Computed values

1. B2 CoAl (space group Pm-3m): PET-OMat-S (machine-learned potential) isotropic shear modulus μ (Hill approximation) 101.8 GPa, E_VRH 256.1 GPa, elastic stiffness coefficient c11 260.3 GPa, elastic stiffness coefficient c12 134.0 GPa, elastic stiffness coefficient c44 140.2 GPa; vs expt.: Young's modulus 294 GPa (B2)
2. GaGeSiO6 (space group P2): PBE+D3(BJ) average DOS within approximately ±0.2 eV of the Fermi level 0.878 states/eV per atom
3. ZrSn2GeO8 (space group I-4): GGA-PBE V/N 11 Å^3/atom
4. dirhodium trioxide (Rh2O3) (space group R-3c), +1.5% (10-10) biaxial strain: GGA-PBEsol unit-cell parameter c 14.11 Å, ρ 7.850 g/cm³, average nearest-neighbour interatomic distance 2.037 Å, distance from oxygen to the closest atom in its first coordination shell 2.036 Å, longest O–X distance (X = first-shell neighbor) 2.084 Å, ε⊥ (normal to the (10-10) plane) -1.629 %; vs expt.: unstrained Rh2O3 (R-3c): a = 5.108, c = 13.81 Å (powder); unstrained Rh2O3 (rhombohedral, R-3c): density 8.2 g/cm³
5. Zr2Ge2TeO (space group P4mm), at 2.5 GPa: GGA-PBEsol (remark: doubtful: the average over energy may be far from the value at the Fermi level itself, and can even change the other way) average DOS within approximately ±0.2 eV of the Fermi level 0.168 states/eV per atom
6. intermetallic AgNi4In (space group P-6m2): MACE-MPA-0 (machine-learned potential) elastic stiffness coefficient c11 132.8 GPa, elastic stiffness coefficient c12 221.6 GPa, elastic stiffness coefficient c13 52.17 GPa, elastic stiffness coefficient c33 290.8 GPa, elastic stiffness coefficient c44 10.86 GPa
7. barium strontium zirconium oxide (BaSrZr2O6) (space group Pmm2), +1.5% [001] uniaxial strain: rigid-ion Morse (force field) (remark: doubtful) E_strain 3.443 meV atom⁻¹, σ_uniaxial (tensile > 0) 4.909 GPa
8. AuSbTeSe (space group R3m): PET-OMAD-S (machine-learned potential) E_form -0.1 eV per atom
9. InAlP2 (space group P-4m2): r2SCAN+D3(BJ) computed VBM–CBM gap 1.9 eV; vs expt.: Al0.5In0.5P (alloy, F-43m): smallest direct gap 2.69 eV (film, 5 K)
10. Ge5C3 (space group Amm2): GFN1-xTB (tight binding) (remark: without LO-TO splitting) highest-frequency Γ mode without LO–TO splitting 629 cm-1
11. β-quartz silicon(IV) oxide, +3% (0001) biaxial strain: MS2 conduction-band effective mass 0.51 m₀; vs expt.: SiO2 (amorphous): electron mass 0.5 m_e (film, tunnelling effective mass, thermally grown thin oxide, Fowler-Nordheim tunnelling)
12. gallium aluminum arsenide (GaAl4As5) (space group I-4), cell parameters taken from GaAl4P5: GGA-PBE average nearest-neighbour interatomic distance 2.383 Å, average of the 4 shortest interatomic distances from the As site 2.384 Å
13. Tl2SrGeI6 (space group P4/mmm), at 1.5 GPa: mBJ computed VBM–CBM gap 1.4 eV
14. Al2CS (space group R3m): GGA-PBE lowest q = 0 optical phonon frequency ν_opt (minus sign if imaginary) 147.5 cm-1, average high-frequency dielectric constant 7.014
15. LiLaV2O7 (space group I-4m2): GW (G0W0@PBE) computed VBM–CBM gap 1.7 eV
16. In3GaSe2S2 (space group P3m1), -1.2% biaxial strain in the (0001) plane: PBE+D3(BJ) a-axis lattice constant 3.832 Å, unit-cell parameter c 16.38 Å, ρ 5.071 g/cm³, average nearest-neighbour interatomic distance 2.539 Å, distance from indium to the closest atom in its first coordination shell 2.523 Å, longest In–X distance (X = first-shell neighbor) 2.778 Å
17. PbSi4CGe4 (space group R3m), at 6 GPa: revTPSS computed VBM–CBM gap 0.0 eV
18. cubic perovskite lanthanum cobaltate, at 10 GPa: r2SCAN meta-GGA (remark: doubtful) net magnetic moment μ 0.0 μB per atom; vs expt.: LaCoO3 (phase not stated): saturation moment per atom 0.14 μB (film, 10 K, epitaxially strained on LSAT(111))
19. Cr4TiVC4 (space group C2/m): GGA-PBE average DOS within approximately ±0.2 eV of the Fermi level 0.905 states/eV per atom
20. titanium iron chloride (TiFeCl6) (space group R3): r2SCAN+rVV10 net magnetic moment μ 0.5 μB per atom
21. Mo2P3F3 (space group Cmmm), at 6 GPa: PET-MAD-S 1.6 (machine-learned potential) V/N 19 Å^3/atom
22. scandium lutetium aluminum oxide (ScLuAl2O6) (space group P-3m1): GGA-PBE conduction-band effective mass 0.41 m₀
23. intermetallic ZrCuGa2 (space group P4/nmm): GGA-PBEsol ρ 7.583 g/cm³, average nearest-neighbour interatomic distance 2.664 Å, a-axis lattice constant 3.913 Å, unit-cell parameter c 8.414 Å, average distance from the Ga site to the atoms in its nearest-neighbour shell 2.766 Å
24. InSbTe3, free-standing 2D crystal, +1.5% in-plane biaxial strain: GGA-PBEsol (remark: doubtful) average DOS within approximately ±0.2 eV of the Fermi level 0.081 states/eV per atom
25. Cs2ZnS2 (space group Ibam): DFT-LDA computed VBM–CBM gap 2.7 eV
26. intermetallic FeCu (space group R-3m): LAK net magnetic moment μ 1.4 μB per atom; vs expt.: FeCu (alloy, Fm-3m): saturation moment per atom 1.162 μB (0 K, saturation magnetization)
27. magnesium zinc oxide (Mg2Zn5O7) (space group Cm), +1.2% (001) biaxial strain: rigid-ion Morse (force field) E_strain 2.328 meV atom⁻¹, mean in-plane stress (negative in compression) 2.652 GPa
28. lead tin titanium oxide (Pb2SnTiO6) (space group P4mm), initial symmetry: Cm (No. 8): r2SCAN meta-GGA (remark: doubtful: it includes the strain energy of another functional's geometry) E_form -2.1 eV per atom
29. copper cadmium tin oxide (Cu2CdSnO4) (space group P-3m1): SevenNet-l3i5 (machine-learned potential) isotropic shear modulus μ (Hill approximation) 22.01 GPa, E_VRH 61.24 GPa, elastic stiffness coefficient c11 120.6 GPa, elastic stiffness coefficient c12 62.73 GPa, elastic stiffness coefficient c13 72.67 GPa, elastic stiffness coefficient c33 226.7 GPa
30. Al3PAsSb (space group Cm): MACE-MPA-0 (machine-learned potential) E_form -0.4 eV per atom
31. Pd3Ru (space group Pm-3m): SevenNet-l3i5 (machine-learned potential) vL (polycrystal) 4.840 km s⁻¹, aggregate shear-wave velocity VS 2.232 km s⁻¹, Debye temperature from elastic wave velocities 303.6 K
32. K2NaAsCl6 (space group Fm-3m): PBE+rVV10L hole eff. mass (directional harmonic avg.) 2.272 m₀